* TlSeS (space group P21/c): PET-OMat-S (machine-learned potential) mean atomic volume 30.7 Å^3/atom
* Ta₂MgO₆ (space group C2/m, No. 12): PBEsol mean atomic volume 12.3 Å^3/atom [experiment: Ta2MgO6 (P42/mnm): volume = 11.38 Å³/atom (diffraction)]
* half-Heusler IrNbGe (space group F4̄3m, No. 216): LDA mean atomic volume 17.4 Å^3/atom [experiment: IrNbGe (Pnma): volume = 15.52 Å³/atom (diffraction)]
* Ga₄BSb₅ (space group Imm2, No. 44): HSE06 mean atomic volume 26.4 Å^3/atom
* Al₄GaInP₂As₄ (space group Cm, No. 8): HSE06 mean atomic volume 22.9 Å^3/atom
* 2H-SnS₂ (space group P3̄m1, No. 164), biaxially strained by +0.8% in the (101̄0) plane: r2SCAN+rVV10 mean atomic volume 23.4 Å^3/atom
* Cd2SSe (space group R3m): AM05 mean atomic volume 26.7 Å^3/atom
* ordered Cd₀.₂₅Zn₀.₇₅Se₀.₅Te₀.₅ (space group R3m, No. 160), +0.75% uniaxial deformation along [112̄0]: PET-OMat-S (machine-learned potential) mean atomic volume 28.3 Å^3/atom